Calculated properties

According to MS2, rock-salt RbCl (at 1.5 GPa) (remark: without LO-TO splitting) has a highest Γ-point phonon frequency of 141 cm-1. Measurements on RbCl (Fm-3m) find a highest zone-centre phonon of 118 cm⁻¹ (film, far-infrared transmission).
According to GGA-PBE, Mn2Ni2SiGe (Pmc21) has an atomic volume of 12.5 Å³/atom.
According to PBE+D4, zinc-blende GaAs (F-43m) has an atomic volume of 22.7 Å³/atom. In experiments on it, the volume is 22.59 Å³/atom (diffraction).
According to WC, YC6 (Pm-3m) (on the lattice of YB6) has a density of electronic states g(E) within roughly 0.2 eV on either side of the Fermi level of 0.322 states/eV per atom.
According to GGA-PBE, Cs3AuS (P63/mmc) has an electron effective mass m* of 0.58 m_0.
According to HSE, palmierite-type Sr3V2O8 (+2.4% uniaxial strain along [0001], other dimensions held) has a theoretical minimum vertical band gap of 5.384 eV. When unstrained Sr3V2O8 (R-3m) is measured, the optical gap is 3.75 eV (powder, diffuse reflectance edge).
At the GGA-PBE level, rhombohedral ScBiAl2O6 (R3, rhombohedral) shows an elastic modulus C13 of 68.65 GPa, an elastic modulus C33 of 228.0 GPa, an elastic modulus C44 of 80.27 GPa, a Poisson's ratio from the Hill-averaged bulk and shear moduli of 0.258, a polycrystalline longitudinal elastic wave velocity vl of 6.597 km s⁻¹ and a speed of sound (shear waves, polycrystal) of 3.769 km s⁻¹.
At the revTPSS level, AuBiCl4 (Cmmm) (remark: doubtful: it includes the strain energy of another functional's geometry) shows an E_form of -0.55 eV/atom.
According to PBE+U, orthorhombic Eu2Cu2RuP4 (Ibam, orthorhombic) has a lattice constant a of 9.410 Å, a lattice constant b of 11.86 Å and a lattice parameter c of 5.830 Å.
At the GFN1-xTB (tight binding) level, rhombohedral Bi2Se3 (R-3m, rhombohedral) (remark: without LO-TO splitting) shows a highest Γ-point phonon frequency of 208 cm-1. Experimentally, Bi2Se3 (R-3m) has a highest zone-centre phonon of 172.5 cm⁻¹ (Raman).
According to GGA-PBE, monoclinic Mg4Sb2BrCl (P2/m, monoclinic) (remark: doubtful: the cells may differ in a second way, such as a distortion that only some of them made, so their differences needn't come from the stated change) has a theoretical minimum vertical band gap of 1.171 eV.
According to GFN1-xTB (tight binding), trigonal Ti3GeO8 (P3m1, trigonal) (-1% biaxial strain in the (11-20) plane) (remark: doubtful: the cells may differ in a second way, such as a distortion that only some of them made, so their differences needn't come from the stated change) has an atomic volume of 20.4 Å³/atom.
According to GGA-PBEsol, monoclinic LiNbO3 (Cc, monoclinic) (at 12 GPa) has a H − H(R-3c) of -39.22 meV atom⁻¹.
According to SevenNet-0 (machine-learned potential), trigonal Sn3Ge3Si2 (P3m1, trigonal) has an atomic volume of 27.3 Å³/atom.
According to MEAM (force field), L12 TiPt3 (Pm-3m, cubic) (-2.4% biaxial strain in the (001) plane) has an E(ε) − E(0) of 16.68 meV atom⁻¹ and an average in-plane normal stress (+ tensile, − compressive) of -7.681 GPa.
According to GGA-PBE, beta-NiAl has a ρ of 5.868 g/cm³, a mean nearest-neighbour (NN) spacing of 2.507 Å, a lattice constant a of 2.894 Å and an average Ni-site bond length (8 nearest neighbors) of 2.507 Å. Experimentally, it has a density of 5.9 g/cm³ (B2) and a = 2.88 Å (CsCl type, 298 K).
According to r²SCAN, AgAl (Cmmm) (at 5 GPa) has a lattice constant a of 2.858 Å, a lattice constant b of 4.935 Å, a lattice parameter c of 4.532 Å, a ρ of 7.006 g/cm³, a mean nearest-neighbour (NN) spacing of 2.679 Å and a shortest bond length from Ag to its first coordination sphere of 2.679 Å.
According to PBE+D3(BJ), rhombohedral Al2PAs (R3m, rhombohedral) (-3.6% biaxial strain in the (11-20) plane) has an atomic volume of 20.5 Å³/atom.
At the LDA level, K2TaNbO6 (R-3m) shows a ρ of 5.992 g/cm³, a mean nearest-neighbour (NN) spacing of 2.142 Å, a lattice constant a of 5.600 Å, a lattice parameter c of 27.43 Å and an average K-site bond length (3 nearest neighbors) of 2.795 Å.
According to MACE-MPA-0 (machine-learned potential), tetragonal Zn4HfSiO8 (I-4, tetragonal) has an atomic volume of 12.9 Å³/atom.
According to GGA-PBE, orthorhombic PdCu7 (Pmm2, orthorhombic) has a density of electronic states g(E) within roughly 0.2 eV on either side of the Fermi level of 0.323 states/eV per atom.
According to SevenNet-0 (machine-learned potential), orthorhombic Na3RbF4 (Imma, orthorhombic) (Imma order with 50% unlike pairs) has a Γ-point frequency of the computational cell's topmost phonon branch of 368.0 cm-1 and an E − E(Cmmm ordering) of 56.50 meV atom⁻¹.
According to PBE+U, tetragonal Eu2Pt6As3 (I41/amd, tetragonal) has an atomic volume of 19.7 Å³/atom.
At the GGA-PBEsol level, WMoSi4 (P2) shows an atomic volume of 13.3 Å³/atom.